First-principles data

monoclinic Ca2Ti3O8 (space group C2/m, no. 12) by HSE → theoretical largest eigenvalue gap in the neighborhood of the Fermi level 4.413 eV, theoretical E_LUMO − E_HOMO 4.413 eV
orthorhombic ordered Ga0.125Al0.875N (space group Fmm2, no. 42) by PBEsol+D3(BJ) → theoretical largest eigenvalue gap in the neighborhood of the Fermi level 2.962 eV, theoretical E_LUMO − E_HOMO 2.962 eV
Cd2HgZn3Se6 (space group Cm), neutral Se vacancy (next to 2 Cd and 2 Zn), 36-atom cell by HSE → theoretical largest eigenvalue gap in the neighborhood of the Fermi level 1.644 eV, theoretical E_LUMO − E_HOMO 1.644 eV
triclinic ordered Mg0.125Zn0.875S0.5Se0.5 (space group P1, no. 1), neutral missing zinc atom (V_Zn) (site 4 of 7), 32-atom supercell by HSE (remark: doubtful: a hybrid seldom loses a moment, so this one has probably kept a false state from its start) → theoretical largest eigenvalue gap in the neighborhood of the Fermi level 2.591 eV, theoretical E_LUMO − E_HOMO 0.000 eV, total spin moment per cell 0.000 μ_B, maximum spin magnetic moment on a single atom 0.079 μ_B
AgAuS2 (space group P21/c) by GW (G0W0@r2SCAN) (remark: doubtful: the k-points may have missed a band edge, or a crossing of bands) → theoretical largest eigenvalue gap in the neighborhood of the Fermi level 1.303 eV, theoretical E_LUMO − E_HOMO 1.303 eV
monoclinic KP2BiS6 (space group P21, no. 4) by r²SCAN → theoretical largest eigenvalue gap in the neighborhood of the Fermi level 2.542 eV, theoretical E_LUMO − E_HOMO 2.542 eV; vs measured: optical gap 2.3 eV (give or take 0.1, at room temperature, by diffuse reflectance, on a powder)
orthorhombic H2HgNCl (space group Pmma, no. 51), neutral interstitial nitrogen (N_i), 40-atom supercell by evGW@r2SCAN (remark: doubtful) → theoretical largest eigenvalue gap in the neighborhood of the Fermi level 3.628 eV
orthorhombic GeSi13 (space group Imm2, no. 44), neutral missing silicon atom (V_Si) (site 6 of 7), 70-atom supercell by HSE → theoretical largest eigenvalue gap in the neighborhood of the Fermi level 0.336 eV, theoretical E_LUMO − E_HOMO 0.336 eV
orthorhombic ordered Mg0.5Hg0.5Se0.5Te0.5 (space group Pmm2, no. 25), phosphorus atom occupying a tellurium lattice site (P_Te), x_P = 25% by GGA-PBEsol → theoretical largest eigenvalue gap in the neighborhood of the Fermi level 0.366 eV, theoretical E_LUMO − E_HOMO 0.000 eV
monoclinic YSc6InN8 (space group C2/m, no. 12), neutral indium-on-scandium antisite defect (In_Sc) (site 1 of 3), 32-atom supercell by DD-RSH-CAM → theoretical largest eigenvalue gap in the neighborhood of the Fermi level 2.013 eV, theoretical E_LUMO − E_HOMO 2.013 eV
perovskite strontium stannate (space group Pnma, no. 62), indium atom occupying a tin lattice site (In_Sn), 1 out of 8 by HSE → theoretical largest eigenvalue gap in the neighborhood of the Fermi level 3.598 eV, theoretical E_LUMO − E_HOMO 0.000 eV; vs measured: undoped SrSnO3 (Pnma): band gap 3.93 eV
triclinic ZrSn3SSe7 (space group P1, no. 1), neutral selenium-on-tin antisite defect (Se_Sn) (site 1 of 3), 24-atom supercell by revPBE0 (remark: doubtful) → theoretical largest eigenvalue gap in the neighborhood of the Fermi level 1.121 eV, theoretical E_LUMO − E_HOMO 1.121 eV
orthorhombic zinc metasilicate (ZnSiO3) (space group Ibam, no. 72), antimony atom occupying a silicon lattice site (Sb_Si), 1 out of 8 by r2SCAN+rVV10 → theoretical largest eigenvalue gap in the neighborhood of the Fermi level 1.857 eV, theoretical E_LUMO − E_HOMO 1.095 eV
monoclinic Cd2ZnWO6 (space group P21/c, no. 14) by DD-r2SCANH → theoretical largest eigenvalue gap in the neighborhood of the Fermi level 4.402 eV, theoretical E_LUMO − E_HOMO 4.402 eV
rhombohedral bismuth(III) selenide, scandium atom occupying a bismuth lattice site (Sc_Bi), x_Sc = 7.14% by DD-r2SCANH+SOC → theoretical largest eigenvalue gap in the neighborhood of the Fermi level 0.524 eV, theoretical E_LUMO − E_HOMO 0.524 eV; vs measured: undoped Bi2Se3 (tetradymite type, R-3m): band gap 0.28 eV
monoclinic ordered Cs0.5K1.5AuSb (space group Pm, no. 6), neutral gold-on-potassium antisite defect (Au_K) (site 3 of 3), 32-atom supercell by HSE → theoretical largest eigenvalue gap in the neighborhood of the Fermi level 1.415 eV, theoretical E_LUMO − E_HOMO 1.415 eV
CsNiF3 (space group R3m), neutral Cs vacancy (site 1 of 2), 30-atom cell by DD-r2SCANH (remark: doubtful) → theoretical largest eigenvalue gap in the neighborhood of the Fermi level 4.882 eV
orthorhombic ordered InP0.75As0.25 (space group I212121, no. 24) by HSEsol → theoretical largest eigenvalue gap in the neighborhood of the Fermi level 0.977 eV, theoretical E_LUMO − E_HOMO 0.977 eV
TiSi6C7 (space group Imm2), Ge substituting for C (site 4 of 4), 14.3% Ge by HSE → theoretical largest eigenvalue gap in the neighborhood of the Fermi level 0.475 eV, theoretical E_LUMO − E_HOMO 0.475 eV
alpha-cadmium diphosphide by GGA-PBEsol → theoretical largest eigenvalue gap in the neighborhood of the Fermi level 1.344 eV, theoretical E_LUMO − E_HOMO 1.344 eV; vs measured: CdP2 (phase not stated): band gap 1.93 eV (approximate)
MgZn5SeTe5 (space group P1) by HSEsol → theoretical largest eigenvalue gap in the neighborhood of the Fermi level 2.023 eV, theoretical E_LUMO − E_HOMO 2.023 eV
ε-iron monosilicide (space group P213, no. 198) by HSEsol → theoretical largest eigenvalue gap in the neighborhood of the Fermi level 1.429 eV, theoretical E_LUMO − E_HOMO 1.429 eV; vs measured: band gap 0.05 eV (B20 (ε))
monoclinic AsS2 (space group P21, no. 4), gallium atom occupying an arsenic lattice site (Ga_As) (site 3 of 4), 1 out of 8 by GW (G0W0@r2SCAN) → theoretical largest eigenvalue gap in the neighborhood of the Fermi level 2.432 eV, theoretical E_LUMO − E_HOMO 2.432 eV
monoclinic SrPbCdO2Cl2 (space group Cm, no. 8), selenium atom occupying a chlorine lattice site (Se_Cl) (next to 2 Cd and 2 Sr), 1 out of 8 by GGA-PBEsol → theoretical largest eigenvalue gap in the neighborhood of the Fermi level 2.541 eV, theoretical E_LUMO − E_HOMO 0.000 eV